DFT results

Q: What does DFT-HSE06 give for HfGa$_{2}$F$_{8}$ (space group C2/m)?
A: The average nearest-neighbor distance at the 6-coordinate Hf site is 1.995 angstrom.

Q: What does SOGGA give for LaIr$_{2}$Ga$_{2}$ (space group I4/mmm)?
A: The formation energy from the elements is -0.69 eV per atom.

Q: What does DFT (LDA) give for IrPt2CoAl4 (space group Cmmm) (remark: doubtful: it includes the strain energy of another functional's geometry)?
A: The formation energy from the elements is -0.86 eV per atom.

Task: estimate the DFT-HSE06 result for Ti$_{3}$Mo$_{5}$ (space group P4/mmm) (+2.4% biaxial strain in the (110) plane, other dimensions held).
Answer: density of states N(E) averaged over approximately E$_{F}$ ± 0.2 eV 0.933 states/eV per atom, strain energy 21.61 meV atom⁻¹ and direction-averaged in-plane stress σ$_{ip}$ (positive for tension) 9.092 GPa

Task: estimate the MACE-MPA-0 (machine-learned potential) result for BaTiS$_{4}$ (space group C2/c) (+2% biaxial strain in the (100) plane).
Answer: strain energy 3.858 meV atom⁻¹ and direction-averaged in-plane stress σ$_{ip}$ (positive for tension) 1.080 GPa

Task: estimate the DFT (LDA) result for strontium indium sulfide (space group I422).
Answer: Debye temperature from elastic wave velocities 260.9 K

Q: What does DFT-r2SCAN give for MgCu$_{2}$WN$_{4}$ (space group I$\bar{4}$2m) (-3% uniaxial strain along [100])?
A: The mean atomic volume is 11.9 Å³ per atom.

Task: estimate the r2SCAN+D3(BJ) result for GaAl4P2As3 (space group I-4m2) (remark: doubtful).
Answer: conduction-band effective mass 0.33 m₀

Q: What does HSE06+D3 give for C$_{2}$H$_{8}$MgN$_{2}$O$_{4}$S$_{2}$ (space group P2$_{1}$/c) (at 8 GPa)?
A: The lattice parameter along the a axis is 6.739 angstrom, the lattice parameter b is 9.057 angstrom, the lattice parameter c is 5.928 angstrom, the mass density is 2.022 g/cc, the average nearest-neighbor distance is 1.138 angstrom and the minimum first-shell distance around O is 0.971 angstrom.
Experiment gives C2H8MgN2O4S2 (P21/c) a = 7.869, c = 7.488 Å (diffraction, on the paper's own axes).

Task: estimate the HSEsol+SOC result for Ti$_{3}$GaC (space group Pm$\bar{3}$m) (+3% biaxial strain in the (001) plane).
Answer: computed energy band gap 0.00 eV

Q: What does DFT-HSE06 give for Sr4In2Zn6Sn3Ge5 (space group Fmm2)?
A: The mean atomic volume is 23.5 Å³ per atom.

Task: estimate the revPBE0 result for C$_{3}$H$_{5}$N$_{3}$O$_{8}$ (space group Cmc2$_{1}$) (-1.5% biaxial strain in the (001) plane).
Answer: computed E$_{g}$ (direct) 6.434 eV

Q: What does PBEsol+SOC give for Sr$_{2}$MnTaO$_{6}$ (space group Fm$\bar{3}$m)?
A: The computed energy band gap is 0.00 eV.

Q: What does DFT-PBEsol give for Ti4InSiC2 (space group P-6m2)?
A: The density of states N(E) averaged over approximately E$_{F}$ ± 0.2 eV is 0.396 states/eV per atom, the G$_{VRH}$ is 115.0 GPa, the Hill Young's modulus E$_{H}$ is 276.9 GPa, the elastic stiffness constant C$_{11}$ is 309.6 GPa, the elastic stiffness constant C$_{12}$ is 77.86 GPa and the elastic stiffness constant C$_{13}$ is 82.53 GPa.

Task: estimate the r2SCAN+rVV10 result for FeCo$_{3}$Pd (space group P2$_{1}$/m) (remark: doubtful: it includes the strain energy of another functional's geometry).
Answer: formation energy from the elements 0.00 eV per atom

Task: estimate the DFT-PBEsol result for Ga$_{2}$AsP (space group Pmc2$_{1}$).
Answer: bulk modulus B 77 GPa

Task: estimate the LAK result for Sc$_{2}$SiSe (space group R$\bar{3}$m) (remark: doubtful: it includes the strain energy of another functional's geometry).
Answer: formation energy from the elements -1.20 eV per atom

Task: estimate the r2SCAN+rVV10 result for MgCd$_{3}$SSe$_{3}$ (space group P3m1).
Answer: conduction-band effective mass 0.14 m₀

Q: What does DFT-r2SCAN give for WPd$_{4}$Ag (space group Pmmm)?
A: The computed energy band gap is 0.00 eV.

Task: estimate the DFT (LDA) result for TiAgCoCu (space group Pmmm) (on the lattice of TiRhCoCu).
Answer: net spin moment 0.00 μ_B/atom

Q: What does PBEsol+DMFT give for YRh$_{2}$GaSi (space group P4/nmm)?
A: The highest long-lived on-site d-electron moment in the paramagnetic (PM) phase is 0.023 Bohr magnetons, the largest instantaneous d-shell magnetic moment is 1.172 Bohr magnetons and the mass enhancement m*/m is 1.037.

Q: What does DFT-HSE06 give for RhFe$_{7}$ (space group Fm$\bar{3}$m)?
A: The mean atomic volume is 13.0 Å³ per atom.

Q: What does OFR2 give for Zr$_{2}$S (space group P6$_{3}$/mmc) (at 5 GPa)?
A: The computed energy band gap is 0.00 eV.

Task: estimate the DFT-PBEsol result for Zr$_{8}$SiC$_{3}$ (space group R$\bar{3}$m) (at 4 GPa).
Answer: mean atomic volume 17.7 Å³ per atom

Task: estimate the GFN1-xTB (tight binding) result for NbW$_{6}$ (space group C2/m).
Answer: minimum optical phonon frequency ω$_{min}$ at the Γ point (imaginary modes negative) 86.27 cm-1

Q: What does DFT-PBEsol give for Cu4LiAl (space group C2/m)?
A: The average nearest-neighbor distance at the 12-coordinate Li site is 2.562 angstrom.

Task: estimate the DFT-HSE06 result for Hg$_{4}$ZnSeTe$_{4}$ (space group Cm).
Answer: computed energy band gap 0.28 eV

Task: estimate the r2SCAN+D3(BJ) result for Hg$_{3}$GeO$_{4}$ (space group P1) (-0.75% biaxial strain in the (100) plane).
Answer: first-shell Ge bond distance (max.) 1.780 angstrom and strain component in the direction normal to (100) 0.673 %

Task: estimate the DD-RSH-CAM result for CI$_{3}$F$_{3}$Si (space group C2/m) (at 1.5 GPa).
Answer: computed E$_{g}$ (direct) 5.222 eV

Q: What does PET-OMAD-S (machine-learned potential) give for HfTiAs (space group P-62m)?
A: The G$_{VRH}$ is 66.24 GPa, the Hill Young's modulus E$_{H}$ is 168.9 GPa, the elastic stiffness constant C$_{11}$ is 209.2 GPa, the elastic stiffness constant C$_{12}$ is 69.51 GPa, the elastic stiffness constant C$_{13}$ is 97.80 GPa and the elastic stiffness constant C$_{33}$ is 178.1 GPa.

Task: estimate the DFT-HSE06 result for YAB (YAl$_{3}$B$_{4}$O$_{12}$) (space group R32) (at 4 GPa) (remark: doubtful).
Answer: orientationally averaged effective hole mass (harmonic average) 6.278 m₀

Q: What does DFT-HSE06 give for CuFeBr2I2 (space group P1) (+2% biaxial strain in the (010) plane, other dimensions held)?
A: The computed energy band gap is 2.04 eV.